{"formula": "Mg₃Nb₂O₈", "sg": "I4₁/a, No. 88", "xc": "r2SCAN", "mass density [g/cm3]": 4.37, "formation energy with respect to competing phases [meV/atom]": 65, "E_coh [eV/atom]": 6.07}
{"formula": "SrCaYRuO₆", "sg": "P2₁, No. 4", "xc": "r2SCAN", "cell volume per atom [Å³/atom]": 13.2}
{"formula": "rock-salt BaS", "xc": "LDA", "58.4 nm reflectivity calculated with time-dependent DFT [%]": 11.6, "30.4 nm reflectivity calculated with time-dependent DFT [%]": 0.42, "1/α at 58.4 nm (TDDFT) [nm]": 7.3, "1/α at 30.4 nm (TDDFT) [nm]": 99.1}
{"formula": "Na₃Co₂AlO₆", "sg": "C2/m, No. 12", "xc": "r²SCAN+U", "total magnetic moment per atom [Bohr magnetons per atom]": 0.00}
{"formula": "Ba₂ZnN₂", "sg": "I4/mmm, No. 139", "xc": "B3LYP", "total magnetic moment per atom [Bohr magnetons per atom]": 0.00}
{"formula": "Sr₂Zn₃Al", "sg": "P6̄m2, No. 187", "xc": "r2SCAN", "mass density [g/cm3]": 4.32, "formation energy with respect to competing phases [meV/atom]": 21, "E_coh [eV/atom]": 2.18, "total density of states (TDOS) at EF [per eV per atom]": 0.64}
{"formula": "In₂AlAsSe₃", "sg": "Cm, No. 8", "xc": "HSE06", "calculated electronic band gap [eV]": 1.37}
{"formula": "SrPbGeO₄", "sg": "P2₁2₁2₁, No. 19", "xc": "an independent-particle absorption spectrum (r²SCAN, shifted to HSE06's gap)", "calculated optical absorption edge minus bandgap [eV]": 0.05, "birefringence at 589 nm": 0.019, "real part of the complex refractive index at 589 nm": 2.01}
{"formula": "Hf₄Se", "sg": "P2/c, No. 13", "xc": "r2SCAN", "bulk modulus B [GPa]": 105}
{"formula": "VO2(B)", "sg": "C2/m", "xc": "r2SCAN", "heat of formation [eV/atom]": -2.64, "measured": "V2O4 (P21/c): formation enthalpy = -342 kcal/mol (298 K)"}
{"formula": "SrTi(BO₃)₂", "sg": "R3̄, No. 148", "xc": "HSE06", "calculated electronic band gap [eV]": 4.86}
{"formula": "chalcopyrite LiInTe₂", "xc": "r2SCAN", "largest principal value of the r2SCAN BTE lattice thermal conductivity tensor at room temperature [W m-1 K-1]": 6.37}
{"formula": "SrZnPF", "sg": "P4/nmm, No. 129", "xc": "r2SCAN", "largest principal value of the r2SCAN BTE lattice thermal conductivity tensor at room temperature [W m-1 K-1]": 6.75}
{"formula": "La₄AgTe₃", "sg": "Pm3̄m, No. 221", "xc": "HSE06", "calculated electronic band gap [eV]": 0.00}
{"formula": "Mo₁₂NiSi₃", "sg": "Pmmm, No. 47", "xc": "r2SCAN", "heat of formation [eV/atom]": -0.24}
{"formula": "BaLa₄Ti₄O₁₅", "sg": "P3c1, No. 158", "xc": "r2SCAN", "calculated smallest direct gap [eV]": 3.43, "measured": "BaLa4Ti4O15 (P-3c1): band gap = 3.85 eV (powder, diffuse reflectance onset)"}